We ran r2SCAN on the neutral Ca vacancy (VCa) (4-fold site) in Ca₃TaN₃ (Cmcm) (28-atom cell, from the pure elements) and found that its formation energy E_f is 4.41 eV. We ran MVS on the (10-10) surface of MgRh3In2 (P-3m1) (7.7 Å film) and found that its density of states within about 0.2 eV of the Fermi energy is 0.408 states/eV per atom. When the neutral Ir vacancy (VIr) (site 2 of 3) in La₂TiIr₄Ge₃ (P-4m2) (30-atom cell) is calculated with SCAN+rVV10, the density of states within about 0.4 eV of the Fermi energy is 0.685 states/eV per atom. When Al substituting for Ge in Ta2Ge (Pnma) (1 in 8) is calculated with r2SCAN, the substitution energy is 0.40 eV. When Ag2CuPTe4 (I-4) is calculated with r2SCAN0, the calculated largest gap near E_F is 1.536 eV and the calculated E_gap (HOMO-LUMO) is 1.536 eV. We ran MACE-MPA-0+D3(BJ) (machine-learned potential) on a free-standing 2D crystal of HfZrS₂Te₂ (P2/m) (3 layers) and found that its energy of cleavage is 0.37 J/m². We ran PET-OMat-S (machine-learned potential) on La₂ZnAg₇ (Amm2) and found that its mean atomic volume is 22.9 Å³ per atom. When a Fe-for-Si substitution (FeSi) in silica (SiO₂) (I-42d) (6.25% Fe) is calculated with r2SCAN+rVV10, the net magnetic moment of the simulation cell (spin only) is 4 μ_B and the largest local magnetic moment (spin contribution) is 3.088 μ_B. When SrMg₂Zn₂ (I4/mmm) is calculated with PET-MAD-S 1.6 (machine-learned potential), the Hill shear modulus is 16.24 GPa, the isotropic Young's modulus in the Voigt–Reuss–Hill (VRH) scheme is 42.48 GPa, the stiffness matrix element C11 is 44.13 GPa, the stiffness matrix element C12 is 32.67 GPa, the stiffness matrix element C13 is 31.44 GPa and the stiffness matrix element C33 is 52.95 GPa. We ran MACE-MPA-0 (machine-learned potential) on IrIn₂O₆ (P4₂/mnm) and found that its frequency of the lowest Γ-point optical mode (negative values denote imaginary frequencies) is 64.08 cm^-1. We ran mBEEF on the (11-20) surface plane of SrNiSi₂ (R3m) (5.8 Å film) and found that its electron work function is 3.41 eV. When the (100) surface plane of CaLaZn (I4mm) (3.6 Å film) is calculated with r2SCAN+SOC, the electron work function is 2.85 eV. When Rb₂TiF₅ (Immm) is calculated with PBEsol, the mean atomic volume is 18.5 Å³ per atom. When BaSr2CrF8 (P-1) is calculated with r2SCAN, the largest local magnetic moment (spin contribution) is 3.264 μ_B. We ran MACE-MPA-0 (machine-learned potential) on barium ruthenate (BaRuO₃) (P6₃mc) and found that its formation energy is -1.91 eV/atom. We ran PBEsol on a Fe-for-Rh substitution (FeRh) in RhCu₂ (P-3m1) (1 in 9) (remark: doubtful) and found that its spin polarization near the Fermi level is -6.82 % and its net magnetic moment of the simulation cell (spin only) is 3.239 μ_B. When a N-for-O substitution (NO) (4-fold site) in La₂Nb₂O₅S₂ (I4/mmm) (20% N) is calculated with PBEsol, the density of states within about 0.4 eV of the Fermi energy is 0.240 states/eV per atom. We ran r2SCAN on a neutral Ti-on-Ta antisite (TiTa) (next to 12 Co and 4 Ta) in TiTa₃Co₈ (P-4m2) (24-atom cell, from the pure elements) and found that its formation energy E_f is -0.23 eV. When a N-for-O substitution (NO) (site 2 of 2) in CaSn₂O₃ (Pnma) (8.33% N) is calculated with GW (G₀W₀@r2SCAN), the calculated largest gap near E_F is 0.997 eV and the calculated E_gap (HOMO-LUMO) is 0.838 eV. When a neutral Pd-on-vanadium antisite (Pd_{V}) in V₃Pd₄ (P6/mmm) (28-atom cell) is calculated with HSE06, the density of states within about 0.4 eV of the Fermi energy is 0.650 states/eV per atom. When KAu₃Sn₃ (Pmmn) is calculated with LDA, the mean atomic volume is 23.3 Å³ per atom. When it is measured, the volume is 23.64 Å³/atom (293 K, diffraction). We ran r2SCAN on a Ga-for-Zn substitution (GaZn) in Sr₄Zn (I4/mmm) (1 in 5) and found that its density of states within about 0.4 eV of the Fermi energy is 1.020 states/eV per atom. We ran r2SCAN+D3(BJ) on Nb₃Mo₉S₆AsSe₁₇ (P31m) and found that its unit-cell edge length a is 5.733 angstrom and its lattice parameter c is 25.36 angstrom. When a neutral H interstitial (Hᵢ) in ScAgH₄Cr₂O₁₀ (P-1) (36-atom cell) is calculated with HLE17, the net magnetic moment of the simulation cell (spin only) is 1.004 μ_B.